DFT results

PBE+D3(BJ) predicts that Bi2OS2 (P4/nmm) has a volume per atom of 22 A^3/atom.
PBEsol gives the tungsten mononitride(101̄0) surface (P6₃mc) (10.0 Å film) an E_surf of 1.4 J/m2.
PBEsol gives the MnP-type nickel monosilicide(001) surface (5.5 Å film) an E_surf of 2.1 J/m2.
PBEsol predicts that a (111) slab of gold (about 13 Å thick, with Al for the outermost Au) has a work function of 4.7 eV.
PET-MAD-S 1.6+D3(BJ) (machine-learned potential) gives the In₅GaP₆(101̄0) surface (P31m) (6.2 Å film) an E_surf of 0.9 J/m2.
LDA gives the (110) surface of rutile (titanium dioxide) (12.9 Å film) an ionisation energy of 7.7 eV. Experimentally, it has an ionisation energy of 8 eV ((110) face).
PBEsol gives GaAl₄P₅ (I4̄) a C13 of 65.26 GPa, a C33 of 129.2 GPa and a C44 of 60.96 GPa.
r²SCAN gives a neutral bismuth self-interstitial in Laves phase CsBi₂ (Fd3̄m) (24-atom cell, Cs-rich) (remark: doubtful) a formation enthalpy of 2.8 eV.
PBE gives Fe substituting for Ni in NiAl2O4 (Fd-3m) (1 in 4) a net spin magnetic moment per cell of 10 μB and a maximum site-projected spin moment of 3.781 μB.
PBEsol predicts that P substituting for C (next to 6 Ta) in HfTa4C5 (C2/m) (1 in 15) has a mean density of states in a window of roughly ±0.4 eV centred on EF of 0.295 states/eV per atom.
r2SCAN+rVV10 predicts that the nickel subsulfide(0001) surface (R32) (11.7 Å film) has a work function of 5.4 eV.
MACE-MPA-0 (machine-learned potential) predicts that a germanium-for-silicon substitution (site 4 of 4) in W₃MoSi₈ (P2/m) (1 in 16) has an energy of substitution of 0.7 eV.